| compound | space group | case | theory | remark | result | experiment |
|---|---|---|---|---|---|---|
| tetragonal Mn2CoZn | P4mm, #99 | P = 2.5 GPa | HSE | - | theoretical band gap E_g 0.00 eV | - |
| orthorhombic CoO | Cmc21, #36 | - | SCAN+rVV10 | - | largest single-site spin moment (m_max) 2.421 Bohr magnetons | CoO (NaCl type): ordered moment = 3.8 μB (for Co, low temperature, type 2 structure, moment 11.5 deg from [001], neutron diffraction) |
| cubic Au7Si | Fm-3m, #225 | - | HSE | without LO-TO splitting | top zone-centre optical mode 152 cm-1 | - |
| trigonal Cu3Te2 | P-3m1, #164 | - | HSE | - | lowest zone-center optical phonon frequency (negative if imaginary) 72.69 cm-1 | - |
| SnBr2 | C2/m | -0.75% uniaxial strain along [100] | DD-PBE0+SOC | - | theoretical band gap E_g 2.62 eV | unstrained SnBr2 (Pnma): band gap = 3.4 eV (powder, 300 K, diffuse reflectance) |
| trigonal Ti2Sn3S7Se3 | P3m1, #156 | -0.75% uniaxial strain parallel to [11-20] | rVV10 | - | volume 23.0 Å^3/atom | - |
| rhombohedral Ba2PtSe | R-3m, #166 | - | GGA-PBEsol | - | second-order elastic constant C13 32.58 GPa; second-order elastic constant C33 59.54 GPa; second-order elastic constant C44 29.84 GPa; Poisson's ratio ν_H in the Hill approximation 0.288; v_L (polycrystal) 3.163 km/s; S-wave velocity of the polycrystalline material 1.726 km/s | - |
| trigonal Rh2Ga2Ge | P-3m1, #164 | - | r²SCAN | - | volume 15.5 Å^3/atom | - |
| tetragonal BaZn2Si2 | I4/mmm, #139 | - | TM | - | volume 19.6 Å^3/atom | - |
| cubic ordered W0.625Mo0.375 | Im-3m, #229 | - | GGA-PBEsol | - | volume 15.6 Å^3/atom | - |
| orthorhombic FeSbS | Pmn21, #31 | - | GGA-PBEsol | - | volume 16.3 Å^3/atom | FeSbS (P21/c): volume = 16.59 Å³/atom (diffraction) |
| InAl5P4As2 | P3m1 | - | r²SCAN | - | volume 22.1 Å^3/atom | - |
| rhombohedral ordered YTe0.5S0.5 | R3m, #160 | - | HSE | - | electronic density of states near the Fermi level (within about 0.2 eV) 0.140 states/eV per atom | - |
| rhombohedral ThOsH6 | R-3m, #166 | - | r²SCAN | - | CBM effective mass 0.89 m_0 | - |
| tetragonal Ga3P2Sb | I-4m2, #119 | P = 1.5 GPa | GGA-PBEsol | without LO-TO splitting | top zone-centre optical mode 351 cm-1 | Ga3P2Sb (alloy, F-43m): highest zone-centre phonon = 335 cm⁻¹ (film, Raman scattering) |
| rhombohedral KScIn2Br6 | R3, #146 | - | PET-OMat-S (machine-learned potential) | - | Voigt–Reuss–Hill shear modulus 3.11 GPa; Hill-averaged Young's modulus 8.58 GPa; second-order elastic constant C11 18.49 GPa; second-order elastic constant C12 13.91 GPa; second-order elastic constant C13 8.96 GPa; second-order elastic constant C33 11.82 GPa | - |
| monoclinic Cu3In2RhO6 | C2/m, #12 | - | PET-OMAD-S (machine-learned potential) | - | Voigt–Reuss–Hill shear modulus 37.02 GPa; Hill-averaged Young's modulus 102.2 GPa; frequency of the highest optical mode at Γ in the computed cell 660.1 cm-1; energy of mixing ΔE_mix (reference states: CuRhO2 and CuInO2, both in space group R-3m) 13.99 meV per atom; Poisson's ratio ν_H in the Hill approximation 0.380; v_L (polycrystal) 5.378 km/s | - |
| monoclinic Cr2CP2 | C2/m, #12 | at the lattice parameters of V2CP2 | PBEsol+DMFT | - | largest screened d-shell local moment in the paramagnetic phase 0.457 Bohr magnetons; largest instantaneous d-shell magnetic moment 1.982 Bohr magnetons; quasiparticle mass enhancement 1.406 | - |
| Ir6Ge2Si | P-6 | - | LDA | - | electronic density of states near the Fermi level (within about 0.2 eV) 0.958 states/eV per atom | - |
| triclinic HgAl2SeTe3 | P1, #1 | - | GGA-PBEsol | - | lowest zone-center optical phonon frequency (negative if imaginary) 40.47 cm-1 | - |
| monoclinic Ba2BiSbO6 | - | +2% uniaxial strain parallel to [100] | r²SCAN | - | volume 15.9 Å^3/atom | unstrained Ba2BiSbO6 (C2/m): volume = 15.54 Å³/atom (diffraction) |
| orthorhombic Hf6Nb2VIn3 | Cmmm, #65 | - | GGA-PBEsol | - | magnetic moment 0.09 μ_B/atom | - |
| orthorhombic ZrSn2C3 | Imm2, #44 | - | r²SCAN | - | volume 16.3 Å^3/atom | - |
| Mg2Zr2Zn | I4/mmm | - | PET-MAD-S 1.6 (machine-learned potential) | - | Voigt–Reuss–Hill shear modulus 24.15 GPa; Hill-averaged Young's modulus 64.16 GPa; second-order elastic constant C11 92.77 GPa; second-order elastic constant C12 50.98 GPa; second-order elastic constant C13 56.71 GPa; second-order elastic constant C33 61.59 GPa | - |